compound & space group & functional & result & lab value \\
\hline
LuSc2N3 & P-3m1 & HSE & calculated direct band gap 1.80 eV; calculated E$_{gap}$ with SO coupling 0.82 eV & - \\
BLa$_4$O$_{10}$Sc$_4$ & C2/m & r²SCAN & calculated direct band gap 0.74 eV & - \\
Ge$_5$Sr$_9$ & P6$_3$/m & HSE & calculated direct band gap 0.35 eV & - \\
Al$_2$S$_5$Te & P1 & HSE & calculated direct band gap 2.82 eV & - \\
Ge$_3$Se$_2$Te & P3m1 & HSE & calculated direct band gap 0.90 eV & - \\
Cu$_2$In$_2$S$_5$Zn & Cm & r²SCAN & calculated direct band gap 0.32 eV & - \\
orthorhombic perovskite CaMnO$_3$ & - & r²SCAN+U & calculated direct band gap 1.61 eV & band gap 1.55 eV (onset of optical conductivity) \\
AlV3O9 & C2/c & HSE & calculated direct band gap 3.89 eV & - \\